Calculated properties

Q: What does MS0 give for rhombohedral nickel oxide in R$\bar{3}$m?
A: The total magnetic moment per atom is 0.00 μB/atom.

Q: What does vdW-DF2 give for orthorhombic Fe$_{2}$Pd in Cmmm?
A: The total magnetic moment per atom is 1.93 μB/atom.

Q: What does DFT-HSE06 give for orthorhombic cuprous chromite in Cmcm (+1.5% uniaxial deformation along [100])?
A: The total magnetic moment per atom is 0.00 μB/atom.

Task: estimate the rev-vdW-DF2 result for CrO in P42/mmc (remark: not the ground state).
Answer: total magnetic moment per atom 1.59 μB/atom

Task: estimate the LAK result for Zr3FeRh2 in P4/mmm.
Answer: total magnetic moment per atom 0.22 μB/atom

Q: What does N12 give for tetragonal FeRh$_{2}$In in P4/mmm?
A: The total magnetic moment per atom is 1.03 μB/atom.

Measurements on CoPd (Fm-3m) find a saturation moment per atom of 1.16 μB (extrapolated to 0 K and infinite field, magnetic induction).
Task: estimate the r²SCAN+SOC result for tetragonal CoPd in P4/mmm.
Answer: total magnetic moment per atom 1.18 μB/atom

Experimentally, unstrained SrFeO3 (Pm-3m) has a saturation moment per atom of 0.7 μB (in a saturating field, 4 K, pulsed-field magnetization along [111]).
Task: estimate the DFT-PBEsol result for cubic perovskite SrFeO3 in Pm-3m (+1.5% biaxial strain in the (110) plane).
Answer: total magnetic moment per atom 0.69 μB/atom

Q: What does DFT-r2SCAN give for rhombohedral PbCrF$_{6}$ in R$\bar{3}$m?
A: The total magnetic moment per atom is 0.25 μB/atom.

Task: estimate the r²SCAN+rVV10 result for TiWCrC3 in P3m1 (on the lattice of TiWTaC3).
Answer: total magnetic moment per atom 0.39 μB/atom

Q: What does DFT (LDA) give for VWS2Te2 in P-6m2, no. 187?
A: The total magnetic moment per atom is 0.06 μB/atom.

Task: estimate the DFT-HSE06 result for triclinic TiAgF$_{6}$ in P$\bar{1}$ (+1.5% (001) biaxial strain).
Answer: total magnetic moment per atom 0.12 μB/atom

Task: estimate the LAK result for B2 NiMn in Pm-3m (+4.5% uniaxial strain along [001], other dimensions held).
Answer: total magnetic moment per atom 2.47 μB/atom

Task: estimate the DFT (LDA) result for cubic Mn$_{3}$ZnO$_{4}$ in P$\bar{4}$3m (remark: not the ground state).
Answer: total magnetic moment per atom 1.87 μB/atom

Q: What does r²SCAN+rVV10 give for tetragonal CoGa$_{2}$Se$_{4}$ in I$\bar{4}$2m?
A: The total magnetic moment per atom is 0.00 μB/atom.

Task: estimate the DFT-PBEsol result for tetragonal CrNi$_{5}$ in P4/mmm.
Answer: total magnetic moment per atom 0.33 μB/atom

Task: estimate the SOGGA11 result for SrCrF6 in R-3m.
Answer: total magnetic moment per atom 0.25 μB/atom

Q: What does DFT-HSE06 give for cubic NaMoIn$_{2}$F$_{6}$ in Fm$\bar{3}$m?
A: The total magnetic moment per atom is 0.30 μB/atom.

Q: What does DFT-HSE06 give for orthorhombic LaMn$_{2}$Ge$_{2}$N in Cmmm (-1% (001) biaxial strain)?
A: The total magnetic moment per atom is 0.00 μB/atom.

Q: What does DFT-r2SCAN give for tetragonal Ba$_{2}$MnZn$_{2}$P$_{2}$O$_{2}$ in I4/mmm (at the lattice parameters of Ba$_{2}$MnZn$_{2}$As$_{2}$O$_{2}$)?
A: The total magnetic moment per atom is 0.54 μB/atom.

Q: What does DFT-r2SCAN give for hexagonal Mo$_{2}$Co$_{3}$Ni in P$\bar{6}$m2?
A: The total magnetic moment per atom is 0.79 μB/atom.

In experiments on CrPt3 (Pm-3m), the saturation moment per atom is 0.63 μB (spontaneous magnetization).
Q: What does optB88-vdW give for Cu3Au-type CrPt$_{3}$?
A: The total magnetic moment per atom is 0.70 μB/atom.

Q: What does DFT (LDA) give for hexagonal TaRu$_{3}$Co$_{2}$ in P$\bar{6}$m2?
A: The total magnetic moment per atom is 0.35 μB/atom.

Task: estimate the DFT-HSE06 result for MnIn2 in P4/mmm.
Answer: total magnetic moment per atom 1.30 μB/atom